Computed values

| formula | symmetry | system | theory | remark | result | measured |
|---|---|---|---|---|---|---|
| Al2CHf4N | P-3m1 | +1.5% biaxial strain parallel to (0001) | PET-MAD-S 1.6 (machine-learned potential) | - | E(ε) − E(0) 6.782 meV per atom; mean in-plane normal stress in the tension-positive convention 4.421 GPa | - |
| Er3NiSi3 | C2/m | - | GGA-PBE | - | average volume per atom 19.2 Å^3/atom | - |
| ordered Ge0.5Si0.5O2 | P321 | under 9 GPa | GGA-PBEsol | - | average volume per atom 14.3 Å^3/atom | - |
| rhombohedral barium titanate | - | uniaxial strain ε = -4.5% along [0001] | GGA-PBEsol | - | average volume per atom 12.4 Å^3/atom | unstrained BaTiO3 (R3m): volume 12.84 Å³/atom (diffraction) |
| Ba2O6RuTa | Fm-3m | - | TPSS | doubtful: it includes the strain energy of another functional's geometry | formation energy per atom -2.50 eV per atom | - |
| BAs (boron arsenide) | P63/mmc | +3% (0001) biaxial strain, out-of-plane dimension fixed | rev-vdW-DF2 | - | mean NN distance 2.015 angstrom; minimum first-shell distance around B 2.015 angstrom; longest center-to-vertex distance in the B coordination polyhedron 2.015 angstrom | - |
| RuSbAs | Pmn21 | -1% biaxial strain in the (010) plane | GGA-PBE | - | longest center-to-vertex distance in the As coordination polyhedron 2.703 angstrom; out-of-plane strain normal to (010) 0.430 % | - |
| Mg2LaTaO6 | R-3 | -2% biaxial strain in the (0001) plane | optB88-vdW | doubtful | directionally averaged hole effective mass (harmonic mean) 1.600 m_0 | - |
| MoSSe | P-6m2 | +0.75% biaxial strain in the (0001) plane | SevenNet-0+D3(BJ) (machine-learned potential) | - | E(ε) − E(0) 1.541 meV per atom; mean in-plane normal stress in the tension-positive convention 1.759 GPa | - |
| CGeSi14 | P-42m | - | PET-MAD-S 1.6 (machine-learned potential) | - | average volume per atom 18.8 Å^3/atom | - |
| Co5RhW2 | Amm2 | +3% biaxial strain parallel to (100) | GGA-PBEsol | - | longest center-to-vertex distance in the W coordination polyhedron 2.754 angstrom; out-of-plane strain normal to (100) -1.971 % | - |
| beta-molybdenum digermanide | - | under 3 GPa | PW91 | - | average volume per atom 15.2 Å^3/atom | MoGe2 (Pnma) at ambient pressure: volume 15.65 Å³/atom (diffraction) |